HSE06 gives CdHgS₂ in #31 a theoretical minimum direct energy gap of 1.179 eV. RPBE gives Ni₂ZnGe in #225 (under an applied pressure of 6 GPa) a density of electronic states g(E) within roughly 0.2 eV on either side of the Fermi level of 0.533 states/eV per atom and a mean Fermi speed of 5.755 10⁵ m/s. PBE predicts that Ti₂CN in #44 has a density of 4.891 g/cm^3, an average nearest-neighbor distance ⟨d_NN⟩ of 2.161 angstrom, a cell parameter a of 2.967 angstrom, a unit-cell edge length b of 5.418 angstrom, a unit-cell parameter c of 5.143 angstrom and a mean Ti-site bond distance (CN = 6) of 2.184 angstrom. r²SCAN predicts that Pb₃Si₅ in #25 (+0.5% [100] uniaxial strain) has a d_max from Si to its first coordination shell of 2.665 angstrom and a mean lateral strain ε_lat of -0.145 %. HSE06@PBE predicts that Pb₂ZrHfO₆ in #99 has a theoretical band-gap energy of 3.23 eV. PBEsol predicts that Mg5ZnO6 in Cmmm has a reciprocal of the direction-averaged inverse hole effective mass of 0.846 m_e. PBE predicts that RuVO₄ in #65 (same cell size and shape as RuNbO₄) has a density of electronic states g(E) within roughly 0.2 eV on either side of the Fermi level of 0.834 states/eV per atom, a near-E_F spin polarization of 8.61 % and a largest on-site spin moment of 0.699 μ_B. PBEsol gives RuO2 in P42/mnm (-3.6% biaxial strain in the (001) plane, other dimensions held) an average nearest-neighbor distance ⟨d_NN⟩ of 1.877 angstrom, a shortest bond length from Ru to its first coordination sphere of 1.877 angstrom and a d_max from Ru to its first coordination shell of 1.936 angstrom. WC gives LiNbO3 in C2/c a cell volume per atom of 12.1 Å3/atom. In experiments on LiNbO3 (R3c), the volume is 10.62 Å³/atom (293 K, diffraction). PBEsol predicts that Ge₅SiN₈ in #6 (remark: doubtful) has an E_form of -0.30 eV/atom. PBE gives ZrSiO4 in I41/amd (+3% biaxial strain in the (100) plane, other dimensions held) a reciprocal of the direction-averaged inverse hole effective mass of 2.547 m_e, an elastic strain energy of 31.16 meV/atom and an average in-plane stress (σ_xx + σ_yy)/2 (tensile > 0) of 13.91 GPa. HSE06@PBE gives wurtzite beryllium oxide in #186 ((0001)-plane biaxial strain: +0.5%) a theoretical band-gap energy of 9.39 eV. Measurements on unstrained BeO (wurtzite, P63mc) find a band gap of 10.6 eV. r²SCAN predicts that rock-salt TiC in Fm-3m has a density of electronic states g(E) within roughly 0.2 eV on either side of the Fermi level of 0.129 states/eV per atom and a T_m of 3286 K. Measurements on TiC (Fm-3m) find a melting point of 3080 °C (approximate, substoichiometric, at 16.5 wt% C). revPBE predicts that LaMnAu₂ in #123 ((001)-plane biaxial strain: -1%) has a total magnetic moment per atom of 1.04 Bohr magnetons per atom. PBE predicts that an atomically thin sheet of Mo₃Nb₂VS₁₂ (+1.5% in-plane biaxial strain) has a workfunction of 6.06 eV. LDA gives Co₃Ni₃Cd₂C₂ in #99 ((110) plane strained biaxially by +1.5%, remaining dimensions unchanged) (remark: doubtful) an elastic strain energy of 8.062 meV/atom and an average in-plane stress (σ_xx + σ_yy)/2 (tensile > 0) of 7.690 GPa. MACE-MPA-0 (machine-learned potential) predicts that Cs₂AuYI₆ in #123 has a cell volume per atom of 47.4 Å3/atom. PBE predicts that ZnSnPAs in Pmm2 (-0.5% uniaxial strain along [010]) has a lowest optical phonon frequency at Γ (imaginary shown as negative) of 65.72 cm-1. PBE predicts that HfNbC₂ in #123 has a directionally averaged resistivity–mean free path product of 9.984 10⁻¹⁶ Ω m², an in-plane ρλ product of 10.58 10⁻¹⁶ Ω m², a product of resistivity and electron mean free path along the c direction of 8.976 10⁻¹⁶ Ω m², a Poisson's ratio (Hill) of 0.201, a polycrystalline longitudinal sound velocity of 7.239 km s⁻¹ and a transverse sound velocity v_t of the polycrystalline aggregate of 4.428 km s⁻¹. PBEsol predicts that K₂RbBiCl₆ in #225 has a theoretical band-gap energy of 3.75 eV. AM05 gives MgSc₂C₂ in #187 ((0001)-plane biaxial strain: +1%) (remark: without LO-TO splitting) a maximum zone-center phonon frequency (no LO-TO splitting) of 589 cm-1. PET-OMAD-S+D3(BJ) (machine-learned potential) gives Al₂CaS₄ in #227 an E_form of -1.42 eV/atom. PBEsol gives Zr₃Fe₄Sb₂ in #189 (+1.5% [11-20] uniaxial strain) a theoretical band-gap energy of 0.00 eV. PET-OMAD-S (machine-learned potential) gives Zn₃SSeTe in #44 (remark: without LO-TO splitting) a maximum zone-center phonon frequency (no LO-TO splitting) of 277 cm-1. PET-OMat-S (machine-learned potential) predicts that CdHfSi₂O₇ in #5 ((100)-plane biaxial strain: -2.4%) has a cell volume per atom of 12.2 Å3/atom. r²SCAN+D3(BJ) predicts that NaHZr₂O₅ in #8 has a density of 4.152 g/cm^3, an average nearest-neighbor distance ⟨d_NN⟩ of 1.812 angstrom, a cell parameter a of 17.79 angstrom, a unit-cell edge length b of 3.802 angstrom, a unit-cell parameter c of 3.410 angstrom and a conventional unit-cell parameter β of 96.73 deg. rVV10 gives ZrTaWN₃ in #156 (under an applied pressure of 10 GPa) a theoretical band-gap energy of 0.00 eV. PBEsol predicts that TaVSe5 in I4mm (at 2 GPa) has a cell volume per atom of 34.6 Å3/atom. PBEsol predicts that an atomically thin sheet of CuSnO₂ (+0.8% in-plane biaxial strain) has an average nearest-neighbor distance ⟨d_NN⟩ of 2.010 angstrom, a thickness excluding van der Waals radii of 1.496 angstrom, a shortest bond length from O to its first coordination sphere of 1.933 angstrom and a d_max from O to its first coordination shell of 1.933 angstrom. PBE predicts that SnGeO₄ in #31 (remark: doubtful) has a static ε_r of 14.6. r²SCAN gives In2Mn2O7 in Fd-3m a largest on-site spin moment of 2.970 μ_B. HSE06 gives baddeleyite-type titanium dioxide in #14 (under an applied pressure of 7.5 GPa) a theoretical band-gap energy of 3.64 eV. Experimentally, TiO2 (phase not stated) at ambient pressure has a band gap of 3.0 eV (bulk).